Calculated properties

At the DFT-LDA level, C₆H₄F₈N₂O₆ (P-1) (pressurized to 2 GPa) (remark: doubtful) shows a mean electron effective mass of 6.06 electron masses.

At the DFT (PBEsol) level, VMnCoGe (P4mm) shows a bulk modulus of 237 GPa.

At the rSCAN level, Ba₂AgAu₄Sb₃ (P-4m2) (uniaxial strain ∥ [110]: +2.25%) shows a calculated band gap of 0.00 eV.

According to DFT (PBEsol), GdCuO2 (P63/mmc) has a volume of 15.7 Å³ per atom.

At the DFT (PBEsol) level, Y₂C₃N₆ (C2/m) (ε_biax = +1.2% in the (001) plane) shows a mean electron effective mass of 0.77 electron masses.

At the DFT (r2SCAN) level, scheelite SrWO4 (I41/a) (+3% shear strain between [001] and [100]) shows a calculated smallest direct gap of 4.841 eV.

At the PET-OMAD-S (machine-learned potential) level, HfMo₃N₄ (C2/m) shows a bulk modulus of 314 GPa.

According to DFT (r2SCAN), AgTlMnTe₂ (F222) (pressurized to 1 GPa) has a volume of 28.3 Å³ per atom.

According to MACE-MPA-0 (machine-learned potential), Ti₃Se₅ (C2/c) has a formation energy of -1.11 eV per atom.

At the rMS-RPBEl level, Sc₄Pd₂AgIn (R-3m) (remark: doubtful: it includes the strain energy of another functional's geometry) shows a formation energy of -0.66 eV per atom.

At the PET-OMAD-S (machine-learned potential) level, Sc₂ZrPd (P4/mmm) shows an elastic constant C44 of 50.24 GPa, a Poisson's ratio (Hill average) of 0.324, a longitudinal speed of sound in a polycrystal of 4.547 km/s, a transverse speed of sound in a polycrystal of 2.321 km/s and an elastic Debye temperature of 285.3 K.

According to DFT (r2SCAN), Cu₂GeTe₃ (Imm2) (uniaxial strain ∥ [001]: -0.5%) has a density of states within about 0.2 eV of the Fermi level of 0.157 states/eV per atom.

According to GLLB-SC, GeSi₅ (P-3m1) has a calculated smallest direct gap of 1.506 eV.

At the DFT (PBEsol) level, EuNi₂In₂ (C2/m) (remark: without LO-TO splitting) shows a highest zone-center phonon frequency of 235 cm⁻¹.

According to DFT (PBEsol), HfZr₂O₆ (P-3m1) has a calculated smallest direct gap of 3.709 eV.

At the r²SCANh level, hexagonal ZnSe (uniaxial strain ∥ [11-20]: -3%) shows a calculated smallest direct gap of 2.341 eV. In experiments on unstrained ZnSe (wurtzite, P63mc), the band gap is 2.83 eV (300 K, direct).

At the hybrid DFT (HSE06) level, LaLuTa₂N₄O₂ (Fmm2) (remark: doubtful: it includes the strain energy of another functional's geometry) shows a formation energy of -2.01 eV per atom.

According to DFT (r2SCAN), WMn₂GaB₄ (Pmmm) (remark: doubtful) has a formation energy of -0.24 eV per atom.

According to r²SCAN-L, RhCo₆Pt (P4/mmm) (ε_biax = -4.5% in the (100) plane) has a density of states within about 0.2 eV of the Fermi level of 1.045 states/eV per atom, a spin polarisation near the Fermi level of -62.29 % and a largest spin moment on one atom of 1.792 μB.

According to DFT (r2SCAN), CrRh5 (P4/mmm) (+2.4% uniaxial strain along [100], other dimensions held) has a mean distance to the nearest neighbour of 2.624 Å, a shortest distance from Cr to its first shell of neighbours of 2.579 Å and a longest distance from Cr to its first shell of neighbours of 2.733 Å.

At the rev-vdW-DF2 level, pyrite-type PtBi₂ (Pa-3) shows a density of states within about 0.4 eV of the Fermi level of 0.426 states/eV per atom.

According to OFR2, RhNi2Cu2Al5 (P4mm) (+1% biaxial strain in the (001) plane) has a density of states within about 0.2 eV of the Fermi level of 0.365 states/eV per atom.

At the PET-OMat-S (machine-learned potential) level, Ru₇RhNi₂ (P3m1) shows an elastic constant C44 of 111.6 GPa, a Poisson's ratio (Hill average) of 0.284, a longitudinal speed of sound in a polycrystal of 6.205 km/s, a transverse speed of sound in a polycrystal of 3.410 km/s and an elastic Debye temperature of 477.6 K.

According to DFT (PBEsol), LaY₅Sc₂O₁₂ (P1) has an onset of strong absorption (10 per μm) of 4.853 eV, a reflectance at 589 nm of 13.46 %, a refractive index at 589 nm of 2.159, an extinction coefficient at 589 nm of 0.000, a refractive index at 193 nm of 2.465 and an extinction coefficient at 193 nm of 1.151.

According to DFT (r2SCAN), Hf₂Ge (I4/mcm) (ε_biax = -1.6% in the (110) plane) has a lattice constant a of 6.579 Å, a lattice constant c of 5.210 Å, a density of 12.66 g/cm³, a mean distance to the nearest neighbour of 2.740 Å, a shortest distance from Hf to its first shell of neighbours of 2.790 Å and a longest distance from Hf to its first shell of neighbours of 3.567 Å. In the lab, unstrained Hf2Ge (I4/mcm) shows a = 6.595 Å (polycrystal, powder X-ray diffraction).

At the hybrid DFT (HSE06) level, Ta₆NbMo₅ (Immm) shows a calculated band gap of 0.00 eV.

According to DFT (PBEsol), Mo₂Ga₂C (P6₃/mmc) (uniaxial strain ∥ [0001]: +1.6%) has a volume of 14.3 Å³ per atom.

At the DFT (PBEsol) level, Nb₅Te₄ (I4/m) (applied [001]–[100] shear of +3.38%) shows a density of states within about 0.2 eV of the Fermi level of 0.588 states/eV per atom, an energy relative to the unstrained cell of 5.177 meV/atom and a shear stress of 2.308 GPa.

At the PET-OMAD-S (machine-learned potential) level, Sn₄Ge₁₀SiC (P1) (ε_biax = -2.25% in the (001) plane) shows a volume of 22.9 Å³ per atom.

According to MS2, LaTiNbO₆ (P-31c) has a hole mass (harmonic mean over directions) of 0.938 m_e.

At the DFT (PBEsol) level, Sc₇Ge₂Te₂ (Imm2) (uniaxial strain ∥ [001]: -0.75%) shows a calculated band gap of 0.00 eV.

At the PET-MAD-S 1.6 (machine-learned potential) level, ZnPdAg₃ (Cm) shows a shear modulus (Hill average) of 31.11 GPa, a Young's modulus (Hill average) of 84.58 GPa, a Poisson's ratio (Hill average) of 0.359, a longitudinal speed of sound in a polycrystal of 3.732 km/s, a transverse speed of sound in a polycrystal of 1.749 km/s and an elastic Debye temperature of 231.8 K.